Calculated properties

* CuO (Fm-3m): SevenNet-l3i5 (machine-learned potential) arithmetic mean of the Voigt and Reuss shear moduli 36.07 GPa, E<sub>Hill</sub> 101.1 GPa, second-order elastic constant C<sub>11</sub> 190.9 GPa, second-order elastic constant C<sub>12</sub> 162.4 GPa, second-order elastic constant C<sub>44</sub> 65.88 GPa, Poisson's ratio (Voigt–Reuss–Hill average) 0.402 [lab value: CuO (C2/c): shear modulus = 47 GPa (polycrystal, measured elastic data extrapolated to full density), Young's modulus = 125 GPa (polycrystal, measured elastic data extrapolated to full density), Poisson's ratio = 0.31 (polycrystal, measured elastic data extrapolated to full density)]
* intermetallic Hg<sub>5</sub>Al<sub>2</sub> (No. 139), at 2.5 GPa: r²SCAN theoretical density 11.93 g/cm^3, mean nearest-neighbor separation 2.985 angstrom, average distance from the Hg site to its 14 nearest neighbors 3.285 angstrom
* niobium tantalum vanadium germanide (Nb<sub>2</sub>TaVGe<sub>2</sub>) (No. 71), on the lattice of Zr2TaVGe2: HSEsol+SOC electronic DOS in a window of about ±0.2 eV centered on the Fermi energy 0.475 states/eV per atom
* KAsHf<sub>2</sub>O<sub>6</sub> (No. 38), at 9 GPa: r²SCAN cell length a 8.023 angstrom, lattice parameter b 5.612 angstrom, lattice parameter c 5.792 angstrom, theoretical density 7.220 g/cm^3, mean nearest-neighbor separation 2.021 angstrom, shortest O nearest-neighbour distance 1.767 angstrom
* titanium palladium oxide (TiPd<sub>2</sub>O<sub>6</sub>) (No. 162), on the lattice of ZrPd2O6: PBEsol computed electronic band gap 0.68 eV
* strontium cobalt boride (SrCo<sub>3</sub>B) (No. 74): LDA electronic DOS in a window of about ±0.2 eV centered on the Fermi energy 1.024 states/eV per atom, spin polarization ratio near the Fermi energy -56.02 %, maximum local spin moment 1.186 Bohr magnetons
* Sn<sub>3</sub>Cd<sub>4</sub>SeTe<sub>6</sub> (No. 12): r²SCAN average volume per atom 29.1 Å³/atom
* Pb4MgSe2Te3 (I4mm): PET-OMat-S (machine-learned potential) average volume per atom 31.8 Å³/atom
* AgHF2 (P63/mmc), +1.6% biaxial strain in the (0001) plane: PBEsol average volume per atom 13.9 Å³/atom
* Cs2PdTe2 (Immm): WC average volume per atom 37.3 Å³/atom
* Zr3TiSe8 (P-43m): r²SCAN ΔH<sub>f</sub> -1.22 eV per atom
* barium hexafluorostannate (Fm-3m, no. 225), (111) plane strained biaxially by -1.6%: r²SCAN average volume per atom 23.5 Å³/atom
* Cd<sub>3</sub>PCl<sub>3</sub> (No. 6): DD-PBE0 computed direct band gap 2.881 eV
* lanthanum tantalum silicide (LaTa<sub>2</sub>Si<sub>2</sub>) (No. 139): r²SCAN theoretical density 9.262 g/cm^3, mean nearest-neighbor separation 2.715 angstrom, cell length a 4.104 angstrom, lattice parameter c 11.86 angstrom, average distance from the Si site to its 5 nearest neighbors 2.637 angstrom
* elemental iodine (I) (No. 139): optB88-vdW electronic DOS in a window of about ±0.2 eV centered on the Fermi energy 0.536 states/eV per atom
* lanthanum platinum arsenide (La<sub>2</sub>PtAs<sub>2</sub>) (No. 194): BLYP electronic DOS in a window of about ±0.2 eV centered on the Fermi energy 0.171 states/eV per atom
* Na<sub>2</sub>GeN<sub>2</sub> (No. 12): PET-OMat-S+D3(BJ) (machine-learned potential) ΔH<sub>f</sub> -0.01 eV per atom
* triclinic disilver dimolybdate, +1% biaxial strain in the (100) plane: r2SCAN+rVV10 strain energy per atom 0.684 meV atom⁻¹, average in-plane normal stress (+ tensile, − compressive) 0.935 GPa
* GeH<sub>3</sub>BCl<sub>5</sub>NSi (No. 11): r2SCAN+D3(BJ) computed direct band gap 5.580 eV
* C24H10F24N10Rh2 (P-1), at 0.5 GPa: rVV10 cell length a 9.195 angstrom, lattice parameter c 10.45 angstrom, theoretical density 2.249 g/cm^3, mean nearest-neighbor separation 1.308 angstrom, shortest N nearest-neighbour distance 1.156 angstrom, d<sub>max</sub> from N to its first coordination shell 1.358 angstrom [lab value: C24H10F24N10Rh2 (P-1): a = 9.359, b = 9.434, c = 10.913 Å (100 K, X-ray diffraction, on the paper's own axes)]
* GeBiGaTe4, sheet: PBEsol electronic DOS in a window of about ±0.2 eV centered on the Fermi energy 0.219 states/eV per atom
* cesium calcium bismuth bromide (CsCaBiBr<sub>6</sub>) (No. 163): r²SCAN average volume per atom 43.3 Å³/atom
* Cd3Mg3SSe5 (Cm): r²SCAN m<sub>h</sub>* (harmonic average over directions) 0.523 m_0
* Ga<sub>2</sub>Al<sub>3</sub>AsSb<sub>4</sub> (No. 8), -2% uniaxial strain along [010]: mBJ (remark: doubtful) electron band mass 0.19 m_0
* Pt5Cd (Cmmm): SevenNet-l3i5 (machine-learned potential) arithmetic mean of the Voigt and Reuss shear moduli 50.15 GPa, E<sub>Hill</sub> 139.5 GPa, Poisson's ratio (Voigt–Reuss–Hill average) 0.391, v<sub>L</sub> (polycrystal) 3.886 km s⁻¹, transverse elastic wave velocity in the polycrystal 1.645 km s⁻¹, Debye temperature derived from elastic moduli 218.7 K
* silver sodium chloride (AgNa<sub>2</sub>Cl<sub>3</sub>) (No. 164): HSE06 (remark: without LO-TO splitting) highest optical phonon frequency at Γ 232 cm⁻¹
* barium metaniobate (BaNb<sub>2</sub>O<sub>6</sub>) (No. 51), -1.2% biaxial strain in the (001) plane: B3LYP computed direct band gap 4.250 eV [lab value: unstrained BaNb2O6 (C2221): band gap = 3.77 eV (powder, diffuse reflectance)]
* titanium tin platinum sulfide (Ti<sub>2</sub>SnPtS<sub>8</sub>) (No. 156): HSE06 computed electronic band gap 0.94 eV
* C<sub>16</sub>H<sub>6</sub>Cl<sub>2</sub>N<sub>4</sub> (No. 14), at 2 GPa: HSE06+D3(BJ) computed direct band gap 2.250 eV, m<sub>h</sub>* (harmonic average over directions) 2.502 m_0
* LiAgSiSSe<sub>2</sub> (No. 4): PBEsol ΔH<sub>f</sub> -0.60 eV per atom
* CdHg4Se2Te3 (C2/m), at 1.5 GPa: PBEsol electronic DOS in a window of about ±0.2 eV centered on the Fermi energy 0.485 states/eV per atom
* N (P21), at 4 GPa: r2SCAN+D3(BJ) bulk elastic modulus 23 GPa [lab value: N (solid) at ambient pressure: bulk modulus = 1.2 GPa (solid, below room temperature)]